Simulation summary

Within PET-MAD-S 1.6 (machine-learned potential), calcite-type indium borate (under biaxial strain of -1.5% in the (0001) plane) is found to have a volume of 10.4 Å³ per atom. Experiment gives unstrained InBO3 (R-3c) a volume of 10.36 Å³/atom (296 K, diffraction).